formula	symmetry	system	theory	result	lab value
LiNbO3-type TiMgO$_3$	-	-	N12	bulk modulus 171 GPa	TiMgO3 (R-3): bulk modulus 161 GPa (single crystal, high-pressure single-crystal X-ray diffraction)
Al$_2$GaIn$_3$N$_6$	#156	+2.4% (0001) biaxial strain, out-of-plane dimension fixed	r²SCAN+D3(BJ)-ATM	strain energy per atom 17.16 meV per atom; average in-plane stress (tensile positive) 8.376 GPa	-
Ga$_3$InCd$_2$O$_8$	#166	-	r²SCAN+D4	average volume per atom 12 Å^3/atom	-
CaClI	#12	uniaxial [001] strain of +3%, laterally clamped	r²SCAN+D3(BJ)	strain energy per atom 3.298 meV per atom; σ$_{uniaxial}$ (tensile > 0) 1.006 GPa	-
In$_2$Cu	#225	-	HSE06 hybrid DFT	N(E) within ~0.2 eV of E$_F$ 0.289 states/eV per atom; Fermi velocity averaged over the Fermi surface 15.46 10⁵ m/s	-
B19 RhMo	-	-	optPBE-vdW	average volume per atom 15 Å^3/atom	-
Cu$_5$Mg	#191	-	HSE06 hybrid DFT	average volume per atom 14 Å^3/atom	-
layered antiperovskite Li$_7$O$_2$Br$_3$	-	-	DFT (PBEsol)	average volume per atom 14 Å^3/atom	volume 14.66 Å³/atom (diffraction)
Ru$_2$CaBGe$_2$	#123	-	HSE06 hybrid DFT	calculated E$_g$ 0.0 eV	-
Au$_2$Cs$_3$Br	#123	-	HSE06 hybrid DFT	calculated E$_g$ 2.0 eV	-
AlYMgGe$_2$	#156	-	vdW-DF3-opt1	ΔH$_f$ -0.6 eV atom⁻¹	-
Zn$_3$MgSe$_2$Te$_2$	#156	(0001)-plane biaxial strain: -1.2%	GW (G₀W₀@r²SCAN)	calculated E$_g$^dir 2.014 eV	-